When K1 Li1 Te1 (P4/nmm) is calculated with GGA-PBE, the calculated widest gap near the Fermi level is 2.599 eV and the calculated gap between filled and empty levels is 2.599 eV.
When Ge1 Pt1 Zr1 (F-43m) is calculated with GGA-PBE, the calculated widest gap near the Fermi level is 1.223 eV and the calculated gap between filled and empty levels is 1.223 eV.
When Cs substituting for K in K3B2Nb3O12 (P31m) (1 in 6) is calculated with HSE06@PBE, the calculated widest gap near the Fermi level is 4.500 eV and the calculated gap between filled and empty levels is 4.500 eV.
We ran HSE on a B dopant on a C site (B_{C}) in C1 Li1 (Immm) (1 out of 16) (remark: doubtful) and found that its calculated widest gap near the Fermi level is 2.194 eV.
We ran PBE0@PBE on an I dopant on a S site (I_{S}) (site 3 of 4) in a sheet of Mo3 S4 Se2 (1 out of 12) (remark: doubtful) and found that its calculated widest gap near the Fermi level is 1.380 eV.
We ran HSE on a neutral Zn vacancy (site 2 of 3) in MgHgZn3S5 (Cm) (30-atom cell) (remark: doubtful: the moment doesn't fit the electron count, so bands are partly filled on this k-mesh) and found that its calculated widest gap near the Fermi level is 1.890 eV, its calculated gap between filled and empty levels is 0.000 eV, its net spin moment of the cell is 1 μB and its largest spin moment on one atom is 0.172 μB.
We ran PBE0 on neutral interstitial F (F_{i}) in Li3 Na1 S2 (Fd-3m) (cell size N_atoms = 24) and found that its calculated widest gap near the Fermi level is 4.126 eV, its calculated gap between filled and empty levels is 0.000 eV, its net spin moment of the cell is 1 μB and its largest spin moment on one atom is 0.128 μB.
When a sheet of Bi3SbTe6 is calculated with PBEsol+D3, the calculated widest gap near the Fermi level is 0.759 eV and the calculated gap between filled and empty levels is 0.759 eV.
When PbSiC2 (P3m1) is calculated with HSEsol, the calculated widest gap near the Fermi level is 1.029 eV and the calculated gap between filled and empty levels is 1.029 eV.
We ran HSE on a P dopant on a S site (P_{S}) (next to 3 Cd and 1 Hg) in Cd1 Hg1 S2 (R3m) (1 out of 14) and found that its calculated widest gap near the Fermi level is 0.689 eV, its calculated gap between filled and empty levels is 0.160 eV, its net spin moment of the cell is 1 μB and its largest spin moment on one atom is 0.124 μB.
When Al5 Ga1 N6 (P3m1) is calculated with WC, the calculated widest gap near the Fermi level is 2.865 eV and the calculated gap between filled and empty levels is 2.865 eV.
Experiment gives undoped As1 Ga2 P1 (alloy, F-43m) a band gap of 2.0 eV (300 K). When a S dopant on a P site (S_{P}) (site 2 of 2) in As1 Ga2 P1 (Cm) (12.5% S-doped) is calculated with GGA-PBE, the calculated widest gap near the Fermi level is 0.608 eV and the calculated gap between filled and empty levels is 0.000 eV.
We ran HSE06@PBE on a Hf dopant on a Si site (Hf_{Si}) in O8 Si1 Zr3 (P-43m) (1 out of 4) and found that its calculated widest gap near the Fermi level is 6.032 eV and its calculated gap between filled and empty levels is 6.032 eV.
We ran HSE on Zn2SSe (P3m1) and found that its calculated widest gap near the Fermi level is 2.777 eV and its calculated gap between filled and empty levels is 2.777 eV.
When a neutral As-on-Sb antisite defect (As_{Sb}) in As1 Ga6 P3 Sb2 (P1) (cell size N_atoms = 48) is calculated with HSE, the calculated widest gap near the Fermi level is 1.254 eV and the calculated gap between filled and empty levels is 1.254 eV.
Experiment gives S1 Se1 Sn1 (alloy, P-3m1) a band gap of 1.59 eV (nanostructure, diffuse reflectance). When S1 Se1 Sn1 (P6_3mc) (at a (0001) biaxial strain of +0.75%, indices referred to the ordered structure's axes) is calculated with PBE+D3(BJ), the calculated widest gap near the Fermi level is 0.577 eV and the calculated gap between filled and empty levels is 0.577 eV.